Calculated properties

Crystal, Space group, Case, Method, Remark, Result, experiment
CsBiMo2O8, P-3m1, on the lattice of CsInMo2O8, DFT-r2SCAN, -, electron effective mass 1.33 m₀, -
HfPtS2Se2, P3m1, -, r2SCAN+D3(BJ), -, V/N 22.3 Å^3/atom, -
bismuth telluride iodide, -, 2D form, DFT-PBEsol, -, calculated E_g (direct) 1.921 eV, -
strontium digallide, P6/mmm, -4.5% uniaxial strain along [1-100], DFT-r2SCAN, -, average Poisson strain 0.768 %, -
PbGeSi14, P-42m, -, PET-OMAD-S (machine-learned potential), -, polycrystalline shear modulus in the Voigt-Reuss-Hill approximation 42.70 GPa; E_VRH 108.8 GPa; elastic modulus C11 120.9 GPa; elastic modulus C12 60.18 GPa; elastic modulus C13 59.32 GPa; elastic modulus C33 122.1 GPa, -
La6AgIn, P-6m2, -, DFT-PBEsol, -, bulk modulus K 42 GPa, -
Ru2PtNi, P3m1, -, MS2, -, N(E) within ~0.2 eV of E_F 1.193 states/eV per atom; ⟨v_F⟩ 3.257 10⁵ m/s, -
ScHfIr4, F-43m, -, DFT-PBEsol, -, theoretical density 16.81 g cm⁻³; avg. NN distance r_NN 2.733 Å; cell length a 7.319 Å; mean bond length between the Ir site and its 6 nearest neighbours 2.588 Å, -
Fe7Co, P2/m, -, MEAM (force field), -, polycrystalline shear modulus in the Voigt-Reuss-Hill approximation 81.87 GPa; E_VRH 213.8 GPa; Poisson's ratio ν_H in the Hill approximation 0.306; polycrystalline longitudinal sound velocity 6.044 km/s; transverse wave speed c_T in a polycrystalline solid 3.197 km/s; θ_D from the mean sound velocity 469.2 K, -
Ga4P3As, P-4m2, -, DFT-PBE, -, lowest Γ-point phonon frequency excluding acoustic modes (imaginary reported as negative) 77.16 cm-1, -
In2Cu, Fm-3m, at 20 GPa, DFT-PBEsol, -, calculated VBM–CBM gap 0.00 eV, -
MgMnC2O6, R-3, -, DFT-PBEsol, -, bulk modulus K 111 GPa, -
CsCl-type rhodium aluminide, -, -, DFT-PBE, -, V/N 13.6 Å^3/atom, -
TaNbMo3, Cm, -, DFT-PBEsol, -, V/N 16.1 Å^3/atom, -
V3C2, Pnma, -, MACE-MPA-0 (machine-learned potential), -, V/N 9.7 Å^3/atom, -
WVSe4, P-3m1, -, PBE+D3(BJ), -, net magnetization 0.14 μ_B/atom, -
LiVF5, C2/c, no spin, PBE0, doubtful: it includes the strain energy of another functional's geometry, total energy referenced to the ferromagnetically initialised calculation 1316 meV per V atom, -
CdZnGa4O8, F-43m, -1.2% biaxial strain in the (110) plane, HSE06@PBE, -, calculated VBM–CBM gap 3.62 eV, -
Rb2SrSnBr6, P21/c, -, SevenNet-0 (machine-learned potential), -, bulk modulus K 15 GPa, -
caesium hexafluorosilicate, Fm-3m, on the lattice of Cs2GeF6, BLYP, -, "orientationally averaged electronic relative permittivity ε_r,∞ 1.988; n_∞ (orientational average) 1.410; optical birefringence (extraordinary minus ordinary) 0.000", unstrained Cs2SiF6 (Fm-3m): refractive index = 1.38 (at 589.3 nm)
In3Cu5O4, C2, +2.25% biaxial strain in the (100) plane, DFT-PBEsol, doubtful: the gap is so narrow that the bands may be crossed or inverted, calculated E_g (direct) 0.223 eV, -
V-phase Nb4Ni4Si7, -, -, DFT-PBE, -, highest spin moment of any atom 0.000 Bohr magnetons, -
Si7C3Ge4, Imm2, at 10 GPa, DFT-PBEsol, -, N(E) within ~0.4 eV of E_F 0.136 states/eV per atom, -
half-Heusler TiFeSb, -, -, DFT-PBEsol, -, N(E) within ~0.2 eV of E_F 1.144 states/eV per atom; ⟨v_F⟩ 1.875 10⁵ m/s; spin polarisation near the Fermi level -66.08 %; polycrystalline shear modulus in the Voigt-Reuss-Hill approximation 50.11 GPa; E_VRH 133.8 GPa; elastic modulus C11 228.6 GPa, -
spinel cobalt ferrite, Fd-3m, -, DFT-PBEsol, "doubtful: the run may have ended in a false, metastable or unconverged electronic or spin state", N(E) within ~0.4 eV of E_F 0.792 states/eV per atom; spin polarisation near the Fermi level -94.04 %; highest spin moment of any atom 2.013 Bohr magnetons, -
Cu2MnGaSe4, I-4, +1.6% biaxial strain in the (001) plane, DFT-PBE, -, relative change in the (001) interplanar spacing -2.130 %, -
AgSbBr4, -, 2D form, AM05, -, electron affinity χ 4.48 eV, -
Y5InN6, C2/m, -, PW91, doubtful: it includes the strain energy of another functional's geometry, formation enthalpy -1.43 eV per atom, -
α-PbO, P4/nmm, -, PBE+D3, -, V/N 21.2 Å^3/atom, "volume = 19.68 Å³/atom (77 K, diffraction)"
BaSrCr2O6, Fm-3m, "+3% biaxial strain in the (001) plane, other dimensions held", vdW-DF2, -, N(E) within ~0.2 eV of E_F 0.784 states/eV per atom; highest spin moment of any atom 1.757 Bohr magnetons, -
InGaAs2, Cm, +1.6% uniaxial strain along [010], HSEsol, -, calculated E_g (direct) 0.624 eV, "Ga0.5In0.5As (alloy, F-43m): band gap = 0.72 eV (polycrystal, 300 K, direct, n = 5e16 to 2.5e18 cm-3, photoconductivity)"
calcite calcium carbonate, -, -0.8% biaxial strain in the (0001) plane, DFT-PBE, -, calculated E_g (direct) 5.179 eV, -